First-principles data

Calculations on hexagonal lanthanum sesquioxide [#164] (under uniaxial strain of -1.5% in the [112̄0] direction) with optB88-vdW yield a volume of 16.5 Å³ per atom. In experiments on unstrained La2O3 (Ia-3), the volume is 18.62 Å³/atom (diffraction).
With DFT (r2SCAN), we obtain for monoclinic InAlTe₂ [#8] a volume of 32.8 Å³ per atom.
Calculations on triclinic Sr₂IrBiO₆ [#2] with SevenNet-l3i5 (machine-learned potential) (remark: not the ground state) yield a volume of 14.8 Å³ per atom.
Calculations on CaLa2Mg [P4mm] with DFT (r2SCAN) yield a volume of 35.3 Å³ per atom.
Calculations on rhombohedral Ta₂CoAl₃ [#166] (under 7.5 GPa) with DFT-PBEsol yield a volume of 13.9 Å³ per atom.
Calculations on orthorhombic CsBrF₂ [#58] with r²SCAN+D3(BJ)-ATM yield a volume of 27.2 Å³ per atom.
With PET-OMAD-S (machine-learned potential), we obtain for orthorhombic Ti₂Cr [#63] (under 2 GPa) a volume of 14.3 Å³ per atom.
Calculations on FeSi-type cobalt monosilicide (under uniaxial strain of -1.2% in the [110] direction) with HSE12s yield a volume of 10.1 Å³ per atom.
Calculations on orthorhombic Ba₂Au₃Ga [#25] with hybrid DFT (HSE06) yield a volume of 28.6 Å³ per atom.
Calculations on YHfInGa [F-43m] with DFT (r2SCAN) yield a volume of 22.2 Å³ per atom.
With OFR2, we obtain for vacancy-ordered double perovskite Cs2TeBr6 [Fm-3m] a volume of 35.4 Å³ per atom. As measured, Cs2TeBr6 (Fm-3m) has a volume of 35.71 Å³/atom (diffraction).
With r²SCAN+rVV10, we obtain for CdI2-type germanium(II) iodide [#164] (ε_biax = +1.5% in the (0001) plane) a volume of 36.2 Å³ per atom. Experiment gives unstrained GeI2 (P-6m2) a volume of 32.94 Å³/atom (diffraction).
With r²SCAN+D3(BJ), we obtain for InAl2Te3 [C2/m] a volume of 33.0 Å³ per atom.
Calculations on orthorhombic IrRh₂Al₃ [#65] with DFT-PBEsol yield a volume of 13.2 Å³ per atom.
With DFT-PBEsol, we obtain for MgHg3ZnTe5 [R3m] (+2.4% uniaxial strain along [11-20]) a volume of 33.2 Å³ per atom.
With DFT (LDA), we obtain for LiBSe2 [I-42d] (at 3 GPa) a volume of 16.5 Å³ per atom.
With DFT (r2SCAN), we obtain for tetragonal Sr₂CaO₂ClBr [#107] a volume of 21.2 Å³ per atom.
Calculations on orthorhombic K₂Ag₂TiS₄ [#21] with DFT (r2SCAN) yield a volume of 25.3 Å³ per atom.
With BEEF-vdW, we obtain for Zr2SnPtSe8 [P3m1] a volume of 27.5 Å³ per atom.
Calculations on hexagonal AgIn [#194] with SCAN+rVV10 yield a volume of 22.2 Å³ per atom.
Calculations on trigonal Sr₃Ti₂SnO₉ [#164] with r²SCAN+rVV10 yield a volume of 12.3 Å³ per atom.
Calculations on monoclinic GaAlSSe₂ [#9] (ε_biax = -4.5% in the (001) plane) with DFT (LDA) yield a volume of 21.0 Å³ per atom.
With DFT (LDA), we obtain for tetragonal C₂HgN₂ [#122] (under 1.5 GPa) a volume of 17.2 Å³ per atom. When C2HgN2 (I-42d) at ambient pressure is measured, the volume is 20.64 Å³/atom (diffraction).
Calculations on monoclinic CaInAlCl₄F₂ [#5] with WC yield a volume of 24.2 Å³ per atom.
Calculations on orthorhombic Ba₂Sr₂AsBiO [#44] with DFT-PBEsol yield a volume of 31.7 Å³ per atom.
With MACE-MPA-0 (machine-learned potential), we obtain for Mg2TiNbO6 [R3] a volume of 11.0 Å³ per atom.
Calculations on rhombohedral MgLu₂CoO₆ [#148] with SevenNet-l3i5 (machine-learned potential) yield a volume of 11.0 Å³ per atom.
Calculations on rhombohedral NaF₃ [#166] with WC yield a volume of 11.9 Å³ per atom.
With vdW-DF3-opt2, we obtain for L12 ScRh₃ a volume of 14.8 Å³ per atom. As measured, it has a volume of 14.81 Å³/atom (diffraction).
Calculations on cubic PdCu₂ [#227] with optPBE-vdW yield a volume of 13.3 Å³ per atom.
Calculations on orthorhombic SrAg₂GaSn [#44] with optB88-vdW yield a volume of 24.6 Å³ per atom.
Calculations on rhombohedral Cd₂Hg₂SeTe₃ [#160] with DFT (r2SCAN) yield a volume of 33.7 Å³ per atom.